DFT results

Task: estimate the r²SCAN+rVV10 result for SrCd2Br6·8H2O (space group P21212, orthorhombic).
Answer: shear elastic modulus 11.7 GPa, Young's modulus of elasticity 30.6 GPa, negative ratio of transverse to axial strain 0.31, theoretical density 3.59 g/cc, B 27.1 GPa and universal elastic anisotropy index 0.07

Q: What does r²SCAN+rVV10 give for Hf(H2PO4)(PO4)·2H2O (space group P21)?
A: The electron effective mass m* (in-plane) is 2.7 m_0, the electron effective mass for density of states calculations is 6.6 m_0, the effective conduction band density of states (300 K) is 4.3e+20 per cm³, the gap to the next-higher conduction band is 0.00 eV, the effective mass of holes is 6.7 m_0 and the in-plane hole effective mass is 4.5 m_0.

Q: What does HSE06 hybrid DFT give for the rubidium holmium sulfide RbHoS2 (space group R-3m, rhombohedral) (remark: 4f levels left out)?
A: The calculated VBM–CBM gap is 3.21 eV.

Q: What does r2SCAN meta-GGA give for the Gd-Pt-Sn compound GdPt2Sn (space group P63/mmc, hexagonal)?
A: The 5d orbital population per Gd atom (occupied states) is 2.1, the occupied Gd 5d band centre relative to E_F is -2.92 eV, the 4f orbital population per Gd atom (occupied states) is 7.1, the occupied Gd 4f band centre relative to E_F is -5.03 eV, the 5d orbital population per Pt atom (occupied states) is 9.0 and the occupied Pt 5d band centre relative to E_F is -3.36 eV.

Task: estimate the r²SCAN+rVV10 shifted to the HSE06 gap result for the cesium potassium mercury antimonide Cs2K2HgSb2 (space group R-3m, rhombohedral).
Answer: calculated absorption onset energy minus bandgap 0.52 eV, direct optical absorption onset E_onset at 10 μm⁻¹ 2.19 eV, optical absorption coefficient for vertical transitions at a wavelength of 589 nm 2.0 per μm and photovoltaic efficiency limit of a 0.5 μm film from direct optical transitions 18.1 %

Task: estimate the r²SCAN+rVV10 result for the strontium phosphide Sr3P (space group R-3m, rhombohedral).
Answer: bulk elastic modulus 17 GPa

Task: estimate the r²SCAN+U shifted to the HSE06 gap result for Sr7CaMnTi7O24 (space group R3m, rhombohedral).
Answer: static index of refraction (electronic only) 2.22, electronic dielectric constant 4.93, n(589 nm) 2.31, birefringence Δn at long wavelengths 0.000, birefringence value (Δn) at λ = 589 nm 0.000 and V_d 18

Task: estimate the r2SCAN meta-GGA result for CuPt4S8 (space group R-3m).
Answer: minimum Pt–S interatomic distance 2.38 Å and minimum Cu–S interatomic distance 2.52 Å

Task: estimate the HSE06 hybrid DFT result for the barium silver indium fluoride BaAgInF6 (space group P312, trigonal).
Answer: calculated VBM–CBM gap 4.41 eV

Q: What does r2SCAN meta-GGA give for the yttrium manganese carbide YMnC2 (space group Amm2, orthorhombic)?
A: The ε″ (interband, 3 eV) is 10 and the ε″ (interband, 5 eV) is 6.0.

Task: estimate the r2SCAN meta-GGA result for Ag6InGa (space group P4/mmm).
Answer: bare Drude plasma energy 8.17 eV, minimum unscreened ħω_p over polarizations 8.10 eV, plasmonic FOM (−Re ε/Im ε) at 633 nm 3.2, fraction of incident sunlight absorbed by an opaque specimen 15 %, T_vis of a 10 nm film 41 % and width of the energy range where the principal components of Re ε differ in sign 0.00 eV

Q: What does r2SCAN meta-GGA give for Y2ScPtGa3Ge2 (space group Amm2)?
A: The heat of formation is -0.88 eV atom⁻¹.

Q: What does r²SCAN+rVV10 give for titanium(IV) telluride (space group R-3m, rhombohedral)?
A: The average Bader charge of Ti is 1.49 e and the average Bader charge of Te is -0.74 e.

Task: estimate the r²SCAN+rVV10 result for the calcium manganese selenide Ca2MnSe3 (space group Cmcm, orthorhombic) (remark: elastically unstable).
Answer: theoretical density 4.12 g/cc

Q: What does r²SCAN+rVV10 give for Y4NiTe2Se (space group P2/m, monoclinic)?
A: The reflectance at 450 nm is 30 %, the reflectance at 550 nm is 28 %, the reflectance at 633 nm is 29 % and the reflectance at 650 nm is 28 %.

Task: estimate the r2SCAN meta-GGA result for Sc4PTe3 (space group Cmmm, orthorhombic).
Answer: average Bader charge of Sc 1.57 e, average Bader charge of P -2.14 e and average Bader charge of Te -1.38 e

Task: estimate the r²SCAN+rVV10 result for Ba2YMnTe5 (space group Cmc21).
Answer: occupied Te 5s band centre relative to E_F -10.18 eV, 5p orbital population per Te atom (occupied states) 4.9 and occupied Te 5p band centre relative to E_F -1.72 eV

Task: estimate the r2SCAN meta-GGA result for the Yb-Sn compound Yb2Sn (space group P63/mmc, hexagonal).
Answer: mean atomic volume 28.0 Å^3/atom
In experiments on it, the volume is 29.41 Å³/atom (diffraction).

Q: What does r²SCAN+rVV10 give for Rb2PH (space group Pnma, orthorhombic)?
A: The average Bader charge of Rb is 0.75 e, the average Bader charge of P is -0.88 e and the average Bader charge of H is -0.62 e.

Task: estimate the r²SCAN+rVV10 result for the bismuth scandium sulfide BiScS3 (space group P21/m, monoclinic).
Answer: elastic constant C44 21.8 GPa, elastic constant C55 12.3 GPa, elastic constant C66 28.8 GPa, elastic constant C15 2.3 GPa, elastic constant C25 3.2 GPa and elastic constant C35 26.9 GPa

Q: What does r²SCAN+rVV10 give for ZrSnSe3S (space group Pmn21, orthorhombic)?
A: The average Bader charge of Zr is 2.08 e, the average Bader charge of Sn is 1.47 e, the average Bader charge of Se is -0.87 e and the average Bader charge of S is -0.95 e.

Task: estimate the r²SCAN+U shifted to the HSE06 gap result for the rubidium vanadium fluoride RbVF4 (space group C2/c, monoclinic).
Answer: refractive index at 589 nm for light polarized along b 1.52, refractive index for 589 nm light polarised parallel to the c-axis 1.53 and n(589 nm) for E ⊥ bc 1.55

Q: What does r²SCAN+rVV10 shifted to the HSE06 gap give for C14H14O6 (space group P-1)?
A: The real part of the refractive index at 589 nm with the electric field 43° off the b axis is 1.59, the principal refractive index at 589 nm (42° from a) is 1.90 and the refractive index n for 589 nm light polarised at 45° to the c axis is 2.22.

Task: estimate the r2SCAN meta-GGA result for Ba2AmTeO6 (space group R-3, rhombohedral).
Answer: Am-projected spin moment magnitude from a calculation with spin-orbit coupling 5.12 Bohr magnetons and net spin moment with SOC 5.83 μB per formula unit